Calculated properties

| Crystal | Space group | Case | Theory | Result | measured |
|---|---|---|---|---|---|
| CdHgZn3Te5 | R3m | - | r²SCAN | unit-cell parameter a 4.443 Å; lattice constant c 54.85 Å; calculated density 6.094 g/cm^3; mean distance to the closest neighbouring atom 2.698 Å | - |
| Si3C2Ge | C222 | at 6 GPa | r²SCAN | unit-cell parameter a 4.674 Å; unit-cell edge length b 13.98 Å; lattice constant c 4.716 Å; calculated density 3.898 g/cm^3; mean distance to the closest neighbouring atom 1.980 Å; shortest Ge–X distance (X in the first shell) 2.228 Å | - |
| RuNi5 | Amm2 | biaxially strained by +2.4% in the (010) plane | GGA-PBEsol | unit-cell parameter a 4.157 Å; unit-cell edge length b 2.456 Å; lattice constant c 13.29 Å; calculated density 9.656 g/cm^3; mean distance to the closest neighbouring atom 2.456 Å; shortest Ni–X distance (X in the first shell) 2.456 Å | - |
| TiO2 (titanium dioxide) | P63/mmc | P = 6 GPa | GGA-PBEsol | unit-cell parameter a 5.797 Å; lattice constant c 9.436 Å; calculated density 1.932 g/cm^3; mean distance to the closest neighbouring atom 1.773 Å; shortest O–X distance (X in the first shell) 1.773 Å; maximum distance from O to its first-shell neighbors 1.773 Å | TiO2 (phase not stated) at ambient pressure: density = 4.25 g/cm³ (theoretical density) |
| MgCu2SiSe4 | Pmn21 | +0.5% uniaxial strain along [010] | HSE | unit-cell parameter a 7.962 Å; unit-cell edge length b 6.865 Å; lattice constant c 6.530 Å; calculated density 4.609 g/cm^3; mean distance to the closest neighbouring atom 2.357 Å; shortest Se–X distance (X in the first shell) 2.284 Å | MgCu2SiSe4 (Pmn21): a = 7.953, b = 6.797, c = 6.507 Å (single crystal, 293 K, single-crystal X-ray diffraction, on the paper's own axes); unstrained MgCu2SiSe4 (orthorhombic, Pmn21): density = 4.676 g/cm³ (single crystal, calculated from X-ray cell) |
| Ba7Sb3N2 | I4/mmm | at 4.5 GPa | r²SCAN | unit-cell parameter a 5.206 Å; lattice constant c 28.44 Å; calculated density 5.836 g/cm^3; mean distance to the closest neighbouring atom 2.895 Å; shortest Ba–X distance (X in the first shell) 2.603 Å; maximum distance from Ba to its first-shell neighbors 2.946 Å | - |
| layered perovskite Sr2RuO4 | I4/mmm | - | r²SCAN | unit-cell parameter a 3.855 Å; lattice constant c 12.84 Å; calculated density 5.926 g/cm^3; mean distance to the closest neighbouring atom 2.119 Å | a = 3.87, c = 12.743 Å (body-centred tetragonal K2NiF4 type, powder, 300 K, x-ray diffraction), density = 5.911 g/cm³ (K2NiF4 type) |
| Sr2FeCuO4 | C2/m | P = 3 GPa | HSE | unit-cell parameter a 15.46 Å; unit-cell edge length b 3.539 Å; lattice constant c 8.519 Å; calculated density 5.112 g/cm^3; mean distance to the closest neighbouring atom 1.966 Å; shortest O–X distance (X in the first shell) 1.790 Å | - |
| Ni4CuAgIn6 | P2/m | - | r²SCAN | unit-cell parameter a 5.258 Å; unit-cell edge length b 8.860 Å; lattice constant c 5.333 Å; calculated density 8.354 g/cm^3; mean distance to the closest neighbouring atom 2.631 Å; conventional unit cell angle β 118.8 degrees | - |
| PdZrF6 | R-3 | - | r²SCAN | unit-cell parameter a 5.307 Å; lattice constant c 14.80 Å; calculated density 4.301 g/cm^3; mean distance to the closest neighbouring atom 2.037 Å; shortest Zr–X distance (X in the first shell) 2.020 Å; maximum distance from Zr to its first-shell neighbors 2.020 Å | - |
| ordered NiGe0.5Si0.5 | Pmc21 | - | r²SCAN | unit-cell parameter a 3.377 Å; unit-cell edge length b 5.707 Å; lattice constant c 5.229 Å; calculated density 7.188 g/cm^3; mean distance to the closest neighbouring atom 2.292 Å | - |
| NiGa2S4 | C2/m | -1.5% biaxial strain in the (001) plane | rev-vdW-DF2 | unit-cell parameter a 6.177 Å; unit-cell edge length b 3.555 Å; lattice constant c 12.12 Å; calculated density 4.073 g/cm^3; mean distance to the closest neighbouring atom 2.282 Å; shortest Ga–X distance (X in the first shell) 2.240 Å | - |